{"compound": "NaSb", "space_group": "P21/c", "method": "HSE06 hybrid DFT", "computed energy gap [eV]": 0.91, "measured": "band gap = 0.82 eV"}
{"compound": "B2O12Pb6W", "space_group": "Cmcm", "method": "DD-RSH-CAM with spin-orbit coupling", "computed energy gap [eV]": 3.83}
{"compound": "Cl4DyTl", "space_group": "C2/c", "method": "HSE06 hybrid DFT", "remark": "4f levels left out", "computed energy gap [eV]": 5.59}
{"compound": "pseudobrookite Fe2O5Ti", "method": "r2SCAN+U", "computed energy gap [eV]": 2.59, "measured": "band gap = 2.3 eV (pseudobrookite)"}
{"compound": "hexagonal Ge2Sb2Te5", "space_group": "P-3m1", "method": "HSE06 hybrid DFT", "remark": "without spin-orbit coupling", "computed energy gap [eV]": 0.00, "measured": "optical gap = 0.5 eV (hexagonal)"}
{"compound": "CuP2", "space_group": "P2_1/c", "method": "HSE06+D3", "computed energy gap [eV]": 1.45, "measured": "band gap = 1.55 eV (optical absorption edge at room temperature)"}
{"compound": "BCuHg2Se4", "space_group": "I-4", "method": "HSE06 hybrid DFT", "computed energy gap [eV]": 0.72}
{"compound": "Ga2Se3", "space_group": "R-3m", "method": "HSE06+D3", "computed energy gap [eV]": 0.00, "measured": "Ga2Se3 (β, Cc): band gap = 1.96 eV (300 K, indirect, electroabsorption)"}
{"compound": "HgGaSbTe", "space_group": "R3m", "method": "HSE06 hybrid DFT", "remark": "without spin-orbit coupling", "computed energy gap [eV]": 0.14}
{"compound": "hafnon (HfO4Si)", "method": "evGW0", "computed energy gap [eV]": 8.60, "measured": "HfO4Si (amorphous): band gap = 6.0 eV"}
{"compound": "Ba2In2Sb3", "space_group": "C2/m", "method": "r2SCAN meta-GGA", "computed energy gap [eV]": 0.00}
{"compound": "ClLiO3S", "space_group": "C2/m", "method": "r2SCANh", "computed energy gap [eV]": 6.39}
{"compound": "EuGd3S4", "space_group": "Pmmm", "method": "r2SCAN meta-GGA", "computed energy gap [eV]": 0.00}
{"compound": "Ti2In2N", "space_group": "R-3m", "method": "r2SCAN meta-GGA", "computed energy gap [eV]": 0.00}
{"compound": "β-BaO8P2Zr", "method": "HSE06 hybrid DFT", "computed energy gap [eV]": 5.68}
{"compound": "diamond cubic Si", "space_group": "Fd-3m", "method": "r2SCAN meta-GGA", "computed energy gap [eV]": 0.77, "measured": "band gap = 1.12 eV (diamond cubic, 300 K, absorptance spectroscopy with Tauc analysis)"}